DFT results

PBE+D3(BJ) predicts that SbVSe4 (P-6m2) has a volume of 22.3 Å³ per atom. PBEsol predicts that a sheet of CdZnF4 has a theoretical band gap of 3.92 eV. PET-OMat-S (machine-learned potential) predicts that Co3SeSn2Te (R3m) (-4.5% biaxial strain in the (10-10) plane, other dimensions held) has an energy relative to the unstrained cell of 54.20 meV/atom and a mean in-plane stress, positive in tension of -12.55 GPa. HSE06@PBE predicts that Cl1 Cs1 I5 Rb1 Sn1 (Imm2) has a theoretical band gap of 1.09 eV. PBEsol gives S1 Se1 Zn2 (Cm) (sheared by +3.6% between the [001] and [010] axes) a theoretical smallest direct gap of 1.534 eV. LDA predicts that CoBi2GeO6 (R3) (-2.25% biaxial strain in the (0001) plane) has a density of states within about 0.2 eV of the Fermi level of 0.634 states/eV per atom, a spin polarisation near the Fermi level of -98.16 %, a largest spin moment on one atom of 2.469 μB, an energy relative to the unstrained cell of 12.00 meV/atom and a mean in-plane stress, positive in tension of -7.104 GPa. PET-OMat-S (machine-learned potential) gives Ru3Ge2 (P-6m2) a lowest optical phonon at the zone centre (negative if imaginary) of -104.7 cm⁻¹. r²SCAN predicts that Hf5 N6 Zr1 (P2/m) (uniaxial strain ε = -0.5% along [010]) has a density of states within about 0.4 eV of the Fermi level of 0.286 states/eV per atom, an energy relative to the unstrained cell of 0.367 meV/atom and a uniaxial stress, positive in tension of -1.846 GPa. PET-OMat-S (machine-learned potential) predicts that In1 N2 Y1 (Cm) has a shear modulus (Hill average) of 82.89 GPa, a Young's modulus (Hill average) of 210.0 GPa, a Poisson's ratio (Hill average) of 0.267, a longitudinal speed of sound in a polycrystal of 6.133 km/s, a transverse speed of sound in a polycrystal of 3.460 km/s and an elastic Debye temperature of 476.6 K. PET-MAD-S 1.6 (machine-learned potential) gives Al2 Ta1 Ti1 (Amm2) (+2% isotropic strain within the (010) plane) a volume of 16.8 Å³ per atom. PBEsol predicts that As2 Ga1 In2 P5 (R3m) has a theoretical band gap of 0.00 eV. PBEsol gives La1 Ni2 Rh2 Sm1 (Imm2) a volume of 16.6 Å³ per atom. PBEsol predicts that rutile SnO₂ (P4₂/mnm) (-1% isotropic strain within the (001) plane) has a strain normal to the (001) plane of 0.742 %. r²SCAN gives P1 Ta1 (Fm3̄m) a volume of 16.1 Å³ per atom. SevenNet-0+D3(BJ) (machine-learned potential) predicts that MgSnO2 (P4mm) (at 6 GPa) has a volume of 13.6 Å³ per atom. PBEsol gives O2 Ti1 (P3₂21) (+0.75% isotropic strain within the (0001) plane) a lattice constant a of 5.755 Å, a lattice constant c of 6.211 Å, a density of 2.233 g/cm³, a mean distance to the nearest neighbour of 1.810 Å, a shortest distance from Ti to its first shell of neighbours of 1.810 Å and a longest distance from Ti to its first shell of neighbours of 1.810 Å. As measured, unstrained O2 Ti1 (phase not stated) has a density of 4.2 g/cm³ (300 K). PBEsol+D3(BJ) gives Be1 S4 Zn3 (P3m1) a volume of 17.5 Å³ per atom. PBE0 predicts that Ag1 Cl2 Cu1 (P4̄m2) (pressurized to 1 GPa) has a theoretical band gap of 2.78 eV. PBEsol gives In2GaAl2P5 (R3m) (+1% biaxial strain in the (10-10) plane, other dimensions held) an electron effective mass of 0.12 electron masses. PW91 predicts that Al1 B3 Cr1 (Cm) (-3% isotropic strain within the (001) plane) (remark: doubtful) has a density of states within about 0.2 eV of the Fermi level of 0.176 states/eV per atom. PBEsol predicts that Ga3 V1 (Pm3̄n) (pressurized to 20 GPa) (remark: not the ground state) has a theoretical band gap of 0.00 eV. MACE-MPA-0 (machine-learned potential) predicts that Ba1 O6 Ru2 Sr1 (Amm2) (-0.75% isotropic strain within the (100) plane) has a volume of 13.1 Å³ per atom. optB88-vdW predicts that As1 Ga1 has a volume of 24.1 Å³ per atom. As measured, As1 Ga1 (F-43m) has a volume of 22.59 Å³/atom (diffraction). WC predicts that a two-dimensional structure of Bi2 Mg1 Se4 has an electron affinity of 4.21 eV.